DFT results

Compound	Symmetry	Case	measured	Theory	Remark	Result
Cu2CaO4	I41/a	-	-	HSEsol	-	calculated widest gap in the density of states around EF 2.141 eV; calculated E_gap (HOMO-LUMO) 2.141 eV
Sn2Pb2SeTe3	R3m	-	-	r2SCAN+SOC	-	calculated widest gap in the density of states around EF 0.429 eV; calculated E_gap (HOMO-LUMO) 0.429 eV
Cu2AgPSe4	I-42m	point defect Mn(Cu), 1-in-8 replacement	-	DFT (r2SCAN)	-	calculated widest gap in the density of states around EF 0.343 eV; calculated E_gap (HOMO-LUMO) 0.000 eV
ZnCd3Se2Te2	Amm2	point defect Cd(Te)^{0}, 32 atoms/cell	-	hybrid DFT (HSE06)	-	calculated widest gap in the density of states around EF 0.996 eV; calculated E_gap (HOMO-LUMO) 0.996 eV
AlGa2N2P	Imm2	point defect P(N)^{0}, 30 atoms/cell	-	mBEEF	-	calculated widest gap in the density of states around EF 0.810 eV; calculated E_gap (HOMO-LUMO) 0.810 eV
gamma-gallium(II) selenide	R3m	point defect Re(Ga) (site 2 of 2), doped with 12.5% rhenium	undoped GaSe (R3m): band gap = 2.0 eV	LAK	doubtful: the moment doesn't fit the electron count, so bands are partly filled on this k-mesh	calculated widest gap in the density of states around EF 0.429 eV; calculated E_gap (HOMO-LUMO) 0.000 eV
orthorhombic LaGaO3	Pnma	Al substituting for Ga, 1 in 8	undoped LaGaO3 (Pnma): band gap = 4.4 eV	vdW-DF-cx	-	calculated widest gap in the density of states around EF 3.761 eV; calculated E_gap (HOMO-LUMO) 3.761 eV
YLu2ScO6	R3	neutral Lu vacancy (site 2 of 2), 30-atom cell	-	r2SCAN+D3(BJ)-ATM	-	calculated widest gap in the density of states around EF 4.345 eV; calculated E_gap (HOMO-LUMO) 0.000 eV
Zn3MgS2Te2	P3m1	-	-	r2SCAN+D4	-	calculated widest gap in the density of states around EF 0.588 eV; calculated E_gap (HOMO-LUMO) 0.588 eV
strontium hafnate	Cmcm	-	SrHfO3 (cubic perovskite, Pm-3m): band gap = 6.1 eV	DD-r2SCANH	-	calculated widest gap in the density of states around EF 6.697 eV; calculated E_gap (HOMO-LUMO) 6.697 eV
MgCdSSe	P3m1	As substituting for S (site 3 of 3), 1 in 9	-	DFT (r2SCAN)	doubtful	calculated widest gap in the density of states around EF 1.111 eV
β-zinc molybdate	-	point defect Se(O) (3-fold site), 1-in-32 replacement	undoped ZnMoO4 (wolframite, P2/c): band gap = 3.22 eV	hybrid DFT (HSE06)	-	calculated widest gap in the density of states around EF 1.992 eV; calculated E_gap (HOMO-LUMO) 1.992 eV
beta-lanthanum disulfide	-	-	-	hybrid DFT (HSE06)	-	calculated widest gap in the density of states around EF 1.288 eV; calculated E_gap (HOMO-LUMO) 1.288 eV
Zn2HgCd3Te6	P3m1	-	-	r2SCANh	-	calculated widest gap in the density of states around EF 1.196 eV; calculated E_gap (HOMO-LUMO) 1.196 eV
AlIn2Sc4N7	Cm	-	-	r2SCAN+rVV10	-	calculated widest gap in the density of states around EF 1.567 eV; calculated E_gap (HOMO-LUMO) 1.567 eV
In3P2As	P63mc	neutral P-on-As antisite, 36-atom cell	-	SG4	-	calculated widest gap in the density of states around EF 0.311 eV; calculated E_gap (HOMO-LUMO) 0.311 eV
orthorhombic barium orthosilicate	-	point defect Sb(Si), 1-in-4 replacement	-	HISS	doubtful	calculated widest gap in the density of states around EF 2.333 eV
cinnabar-type mercuric selenide	P3221	point defect Bi(Se), 1-in-12 replacement	undoped HgSe (F-43m): band gap = 0.0 eV (zero-gap material)	HSE06+D3(BJ)	-	calculated widest gap in the density of states around EF 0.480 eV; calculated E_gap (HOMO-LUMO) 0.480 eV; total spin moment per cell 0.997 μB; largest on-site spin moment 0.318 μB
BaLaNO	Pmc21	-	-	r2SCAN0	-	calculated widest gap in the density of states around EF 2.871 eV; calculated E_gap (HOMO-LUMO) 2.871 eV
K2NaInP2	C2/c	neutral H interstitial, 24-atom cell	-	TASK	-	calculated widest gap in the density of states around EF 1.948 eV; calculated E_gap (HOMO-LUMO) 0.000 eV
Cd8STe7	Amm2	-	-	WC	-	calculated widest gap in the density of states around EF 0.502 eV; calculated E_gap (HOMO-LUMO) 0.502 eV
HgTlAsS3	Cmce	-	-	DD-r2SCANH	-	calculated widest gap in the density of states around EF 2.342 eV; calculated E_gap (HOMO-LUMO) 2.342 eV
La3BiO3	C2/m	Y substituting for La (site 1 of 3), 1 in 18	-	hybrid DFT (HSE06)	-	calculated widest gap in the density of states around EF 1.079 eV; calculated E_gap (HOMO-LUMO) 1.079 eV
Hg2OCl	P-1	-	-	hybrid DFT (HSE06)	-	calculated widest gap in the density of states around EF 2.745 eV; calculated E_gap (HOMO-LUMO) 2.745 eV
RuAgKF6	P312	-	-	r2SCANh	doubtful: the cell's symmetry or starting geometry may have kept it from a lower structure	calculated widest gap in the density of states around EF 1.797 eV; calculated E_gap (HOMO-LUMO) 1.797 eV; largest on-site spin moment 1.686 μB
Nb2Ba2O7	Cmc21	-	-	DFT (LDA)	-	calculated widest gap in the density of states around EF 2.926 eV; calculated E_gap (HOMO-LUMO) 2.926 eV
β-MoSi2	P6222	Sn substituting for Si, 1 in 18	-	hybrid DFT (HSE06)	-	calculated widest gap in the density of states around EF 0.463 eV; calculated E_gap (HOMO-LUMO) 0.463 eV
K6Cd6OCl17	C2	-	-	hybrid DFT (HSE06)	doubtful	calculated widest gap in the density of states around EF 2.803 eV
BiScO3	P-1	-	-	hybrid DFT (HSE06)	-	calculated widest gap in the density of states around EF 3.273 eV; calculated E_gap (HOMO-LUMO) 3.273 eV
CrMo2S2Se4	P3m1	-	-	CAM-B3LYP	not the ground state; doubtful	calculated widest gap in the density of states around EF 0.422 eV; calculated E_gap (HOMO-LUMO) 0.422 eV
M'-YTaO4	P2/c	Na substituting for Ta, 12.5% Na	YTaO4 (P2/c): optical gap = 5.1 eV (at an unstated temperature, from absorption and luminescence, on a powder)	hybrid DFT (HSE06)	-	calculated widest gap in the density of states around EF 2.566 eV; calculated E_gap (HOMO-LUMO) 2.424 eV; total spin moment per cell 4 μB; largest on-site spin moment 0.845 μB
Nb2Na2Se3S	P3m1	point defect V(S)^{0}, 32 atoms/cell	-	hybrid DFT (HSE06)	-	calculated widest gap in the density of states around EF 0.793 eV; calculated E_gap (HOMO-LUMO) 0.793 eV